{"compound": "tetragonal Cs₂AgCrS₄", "space_group": "I-4, no. 82", "method": "GGA-PBE", "maximum local magnetic moment [Bohr magnetons]": 0.96, "magnetic polarization J [T]": 0.05, "abs(P(EF)) [%]": 100, "E(lowest non-FM order) − E(FM) [meV per magnetic atom]": 21.5}
{"compound": "monoclinic NaNi₂GeO₆", "space_group": "C2/m, no. 12", "method": "r2SCAN+rVV10", "remark": "the magnetic order is undecided", "maximum local magnetic moment [Bohr magnetons]": 0.48, "magnetic polarization J [T]": 0.10, "abs(P(EF)) [%]": 100, "E(lowest non-FM order) − E(FM) [meV per magnetic atom]": 0.0}
{"compound": "Sr2OsO5", "space_group": "C2/c", "method": "r2SCAN meta-GGA", "maximum local magnetic moment [Bohr magnetons]": 0.76, "magnetic polarization J [T]": 0.00, "E(lowest non-FM order) − E(FM) [meV per magnetic atom]": -63}
{"compound": "hexagonal LiMn₆Ge₄Bi₂", "space_group": "P6/mmm, no. 191", "method": "r2SCAN meta-GGA", "maximum local magnetic moment [Bohr magnetons]": 3.71, "magnetic polarization J [T]": 0.00, "abs(P(EF)) [%]": 0.0, "E(lowest non-FM order) − E(FM) [meV per magnetic atom]": -9.3}
{"compound": "trigonal Cs₂LiFeF₆", "space_group": "P-3m1, no. 164", "method": "HSE06 hybrid DFT", "maximum local magnetic moment [Bohr magnetons]": 4.10, "magnetic polarization J [T]": 0.00, "E(lowest non-FM order) − E(FM) [meV per magnetic atom]": 0.0}
{"compound": "Rb2ZnCrF6", "space_group": "P4/mbm", "method": "r2SCAN+U", "remark": "the magnetic order is undecided", "maximum local magnetic moment [Bohr magnetons]": 3.11, "magnetic polarization J [T]": 0.32, "E(lowest non-FM order) − E(FM) [meV per magnetic atom]": 0.0}
{"compound": "VRhAs", "space_group": "Pnma", "method": "r2SCAN meta-GGA", "maximum local magnetic moment [Bohr magnetons]": 1.98, "magnetic polarization J [T]": 0.00, "E(lowest non-FM order) − E(FM) [meV per magnetic atom]": -179}
{"compound": "monoclinic silver nickelate", "space_group": "C2/m, no. 12", "method": "r2SCAN meta-GGA", "maximum local magnetic moment [Bohr magnetons]": 1.43, "magnetic polarization J [T]": 0.26, "abs(P(EF)) [%]": 100, "E(lowest non-FM order) − E(FM) [meV per magnetic atom]": 5, "experiment": "AgNiO2 (2H delafossite, charge-ordered tripled cell, P6322): ordered moment 1.552 μB (for Ni, 4 K, neutron powder diffraction)"}
{"compound": "orthorhombic Er₇Os₂Po₂", "space_group": "Imm2, no. 44", "method": "r2SCAN meta-GGA", "remark": "4f moments left out; the magnetic order is undecided", "maximum local magnetic moment [Bohr magnetons]": 0.23, "magnetic polarization J [T]": 0.05, "abs(P(EF)) [%]": 19}
{"compound": "cubic Ca₂CrReO₆", "space_group": "Fm-3m, no. 225", "method": "r2SCAN meta-GGA", "maximum local magnetic moment [Bohr magnetons]": 2.15, "magnetic polarization J [T]": 0.10, "abs(P(EF)) [%]": 100}
{"compound": "GdNiC2", "space_group": "Amm2", "method": "r2SCAN meta-GGA", "maximum local magnetic moment [Bohr magnetons]": 6.98, "magnetic polarization J [T]": 0.00, "abs(P(EF)) [%]": 0.0, "E(lowest non-FM order) − E(FM) [meV per magnetic atom]": -4}
{"compound": "Ba3RhO5", "space_group": "Immm", "method": "r2SCAN meta-GGA", "remark": "the magnetic order is undecided", "maximum local magnetic moment [Bohr magnetons]": 0.51, "magnetic polarization J [T]": 0.08, "abs(P(EF)) [%]": 100, "E(lowest non-FM order) − E(FM) [meV per magnetic atom]": 0.0}